DFT results

Task: estimate the r2SCAN result for a (010)-oriented surface of Sn3CoMn2 (Cmmm).
Answer: work function 4.3 eV

Task: estimate the HSE06 result for Cr2Ca3Si4O14 (C2/c).
Answer: calculated band gap 4.3 eV

Task: estimate the Boltzmann equation in r²SCAN+rVV10 result for In5AgTe8 (P-42m).
Answer: share of the lattice thermal conductivity that is tunnelling between modes at 300 K by the Boltzmann equation in r2SCAN 4.57 %, ratio of the best direction's lattice thermal conductivity to the worst's at 300 K by the Boltzmann equation in r2SCAN 2.07, lattice thermal conductivity in its worst direction at 300 K by the Boltzmann equation in r2SCAN 1.06 W/(m K), mean width of the phonons, as a share of their frequency, at 300 K by the Boltzmann equation in r2SCAN 1.67 % and mean lattice thermal conductivity at 300 K by the Boltzmann equation in r2SCAN 1.82 W/(m K)
In experiments on it, the thermal conductivity is 1.08 W/(m K) (polycrystal, 295 K, laser flash).

Q: What does r2SCAN give for a (221)-oriented surface of L12 Ru3Nb?
A: The work function is 4.3 eV.

Task: estimate the r²SCAN+rVV10 result for Ca2P2Se6 (R-3).
Answer: volume 27 Å³ per atom
When Ca2P2Se6 (P21/c) is measured, the volume is 24.90 Å³/atom (diffraction).

Q: What does r2SCAN give for o-Mo9Se11 (remark: the magnetic order is undecided)?
A: The net moment is 0.0 μB per atom.

Task: estimate the r²SCAN+rVV10 result for germanium disulphide (GeS2) (R-3m).
Answer: net moment 0.0 μB per atom

Q: What does HSE06 give for Cd4ZnTe5 (I-4)?
A: The calculated band gap is 1.6 eV.
Measurements on Cd0.8Zn0.2Te (alloy, F-43m) find an optical gap of 1.57 eV (300 K, transmission cut-on energy, optical transmission).

Q: What does r²SCAN+rVV10 give for the (011) surface of As2Se5 (Fdd2) (remark: may be polar)?
A: The surface energy is 0.4 J/m².

Q: What does HSE06 give for pyrochlore V2Dy2O7 (remark: 4f moments left out)?
A: The largest atomic moment is 0.83 μB, the magnetisation is 0.19 T and the lead of parallel spins over the best other order is 5 meV per magnetic atom.

Q: What does r2SCAN give for a (100)-oriented surface of Co6MnSi (Amm2)?
A: The surface energy is 2.2 J/m².

Task: estimate the r2SCAN result for Al2Pd5Gd (I4/mmm).
Answer: energy of formation -0.9 eV per atom

Task: estimate the r2SCAN result for ZrZn2Ga (P4/mmm).
Answer: shear modulus 75 GPa and Young's modulus 184 GPa

Q: What does Boltzmann equation in r²SCAN+U, with Mg's mass set to 96 give for MgNi4O8 (R-3m) (temperature: 300, mass of: Mg, mass: 96.0)?
A: The mean width of the phonons, as a share of their frequency, at 300 K by the Boltzmann equation in r2SCAN+U, with one element's mass changed is 0.75 %, the share of the lattice thermal conductivity that is tunnelling between modes at 300 K by the Boltzmann equation in r2SCAN+U, with one element's mass changed is 1.84 %, the share of the heat-carrying phonons' scattering that is by four-phonon collisions at 300 K by the Boltzmann equation in r2SCAN+U, with one element's mass changed is 3.9 % and the free path beyond which half of the heat is carried at 300 K by the Boltzmann equation in r2SCAN+U, with one element's mass changed is 43.9 nm.

Q: What does r2SCAN give for RbLa2CuS4 (Cmcm)?
A: The volume is 27 Å³ per atom.

Q: What does r2SCAN give for BiNbTi2 (P4/mmm)?
A: The density is 8.71 g/cm³, the energy above competing phases is 21 meV/atom, the cohesive energy is 4.67 eV/atom and the states at Fermi level is 0.74 per eV per atom.